Simulation summary

## HfIrSn (F-43m)
HISS+SOC results
density of states within about 0.2 eV of the Fermi level: 0.885 states/eV per atom
mean Fermi velocity: 3.262 10⁵ m/s

## Mg4Cu3AgSb4 (P-43m, no. 215)
DFT-LDA results
density of states within about 0.4 eV of the Fermi level: 0.126 states/eV per atom
energy of mixing from MgAgSb and MgCuSb in the F-43m structure: 5.363 meV/atom

## ScPd6Sb (P4/mmm)
LDA (VWN) results
calculated band gap: 0.00 eV

## Hf2W3CN4 (P3m1)
r2SCAN+rVV10 results
density of states within about 0.2 eV of the Fermi level: 0.346 states/eV per atom

## Sr2Ag2PAs (P-6m2, no. 187), at 3 GPa
HSE06 hybrid DFT results
calculated band gap: 0.77 eV

## HfRhNiCu (Pmmm, no. 47), +1.6% biaxial (001) strain at constant perpendicular cell length
GAM results
calculated band gap: 0.00 eV

## VBiO5 (C2/c)
DFT (PBEsol) results
remark: doubtful
mean electronic relative permittivity: 5.118
long-wavelength refractive index (mean over directions): 2.262

## K3TaS4 (I-43m)
DFT (PBEsol) results
volume: 28.3 Å³ per atom
measured: K3TaS4 (Pnma): volume 29.71 Å³/atom (293 K, diffraction)

## ZrSn2 (Fddd, no. 70)
r2SCAN meta-GGA results
volume: 22.8 Å³ per atom

## TiNiCu (I4mm, no. 107)
RPA@r2SCAN results
energy of formation: -0.30 eV per atom

## Ti3Mo2Ni (P4/mmm)
r2SCAN meta-GGA results
resistivity at 300 K: 35.9 μΩ cm

## Ba2CaMgZn2Se6 (C2/m, no. 12)
DSH results
calculated band gap: 3.43 eV

## TaTiGe2Si2 (C2, no. 5), fixed ZrTiGe2Si2 cell
AM05 results
calculated band gap: 0.00 eV

## MgCu2SiS2Te2 (C2, no. 5)
DFT (PBEsol) results
mean electron mass: 0.16 electron masses

## Ga2NSb (Pmc2_1, no. 26), at 2 GPa
r2SCAN meta-GGA results
longest distance from N to its first shell of neighbours: 2.068 Å
change in volume: -2.122 %

## NaLiCs2S2 (C2/m, no. 12)
MS-PBEl results
calculated band gap: 2.52 eV

## Cr2Mn (Cmcm, no. 63), (010) plane strained biaxially by -1.6%
r2SCAN meta-GGA results
volume: 10.8 Å³ per atom

## Zr5Co (P4/mmm)
rMS-RPBEl results
density of states within about 0.2 eV of the Fermi level: 1.124 states/eV per atom

## CuAlSn2O6 (R3, no. 146)
vdW-DF-cx results
remark: doubtful: it includes the strain energy of another functional's geometry
energy of formation: -1.77 eV per atom

## Fr4AgAu3S4 (C2/m, no. 12)
r2SCAN meta-GGA results
hole mass (harmonic mean over directions): 1.047 m_e
highest zone-centre vibration of the computed cell: 332.3 cm⁻¹
energy of mixing from FrAgS and FrAuS in the Cmcm structure: -0.891 meV/atom

## InAlS2 (I4/mcm, no. 140)
DFT (PBEsol) results
elastic constant C33: 123.8 GPa
elastic constant C44: 25.24 GPa
Poisson's ratio (Hill average): 0.228
longitudinal speed of sound in a polycrystal: 4.442 km/s
transverse speed of sound in a polycrystal: 2.636 km/s
elastic Debye temperature: 309.7 K

## Ga2Al2B2Sb5P (C2, no. 5)
MACE-MPA-0 (machine-learned potential) results
shear modulus (Hill average): 25.51 GPa
Young's modulus (Hill average): 67.89 GPa
highest zone-centre vibration of the computed cell: 443.7 cm⁻¹
energy of mixing from GaAlBP3 and GaAlBSb3 in the Imm2 structure: 15.81 meV/atom
Poisson's ratio (Hill average): 0.331
Vickers hardness (empirical estimate): 3.852 GPa

## CuGaI4 (I-4, no. 82), at 0.5 GPa
DFT (PBEsol) results
volume: 33.8 Å³ per atom
measured: CuGaI4 (I-4) at ambient pressure: volume 35.91 Å³/atom (diffraction)

## Ta4Cu3 (P6/mmm)
HSEsol results
volume: 14.9 Å³ per atom